Within DFT-PBEsol, platinum replacing lithium in ferroelectric lithium tantalate (#161) (1 of 8 replaced) is found to have a net spin moment of the cell of 1 μB and a largest spin moment on one atom of 0.562 μB. The (100) surface of Ca2B2SiO7 (P-421m) (10.6 Å film) was studied in DFT-HSE06, where its ionization energy equals 7.09 eV. Niobium replacing silicon (site 2 of 2) in α-silicon nitride (#159) (1 of 24 replaced) was studied in HISS (remark: doubtful: the cell isn't fully relaxed), where its theoretical widest gap near the Fermi level equals 2.519 eV, its theoretical gap between filled and empty levels equals 2.519 eV, its net spin moment of the cell equals 1 μB and its largest spin moment on one atom equals 0.499 μB. In experiments on undoped Si3N4 (P31c), the optical gap is 5.6 eV (powder, diffuse reflectance edge). Within DFT-HSE06, the (100) face of iridium tetrafluoride (IrF4) (#43) (11.7 Å slab) is found to have a theoretical band gap of 0.73 eV. The (010) face of WRhPt (#44) (9.7 Å slab) was studied in HSE12s, where its density of states within about 0.2 eV of the Fermi level equals 0.700 states/eV per atom. The (110) face of CaLaCuGa (#216) (5.1 Å slab) was studied in DFT-PBEsol, where its work function equals 3.07 eV. Within HISS, the (100) face of Sn4PSe3 (#139) (8.7 Å slab) is found to have a density of states within about 0.2 eV of the Fermi level of 0.147 states/eV per atom. Indium replacing palladium (8-fold site) in Sr2CaPd3Sb4 (#21) (1 of 9 replaced) was studied in DFT-HSE06, where its substitution energy equals 0.24 eV. Within optB88-vdW, MnFePt6Ni (#42) is found to have a net moment of 0.98 μB/atom. Within DFT-r2SCAN, the (110) surface of RuIr8 (I4/mmm) (22.9 Å film) is found to have a surface energy of 3.11 J/m2. Within DFT-HSE06, Pt8Ag4Se15S (Pm) is found to have a density of states within about 0.4 eV of the Fermi level of 0.422 states/eV per atom. Within DFT-r2SCAN, tantalum replacing zirconium (14-fold site) in Zr3Pt5 (#123) (1 of 12 replaced) (remark: doubtful) is found to have a substitution energy of 1.05 eV. Aluminum replacing silicon (next to 2 Ge and 2 Si) in ordered Ge0.375Si0.625 (#115) (1 of 20 replaced) was studied in GFN1-xTB (tight binding), where its theoretical gap between filled and empty levels equals 0.000 eV. A neutral vacancy on the selenium sublattice (site 2 of 2) in Y6Ge2Se3S (#2) (36-atom host supercell) was studied in DFT-r2SCAN, where its mean outward shift of the defect site's first shell of neighbours equals -0.001 Å and its largest shift of a host atom equals 0.039 Å. Se substituting for As (next to 4 Ga) in Ga4BAs5 (I-4) (1 in 15) was studied in rSCAN (remark: doubtful: it includes the strain energy of another functional's geometry), where its substitution energy equals 0.81 eV. The (100) face of PuCu2Si2 (#139) (5.9 Å slab) was studied in DFT-r2SCAN (remark: not the ground state), where its surface energy equals 1.70 J/m2.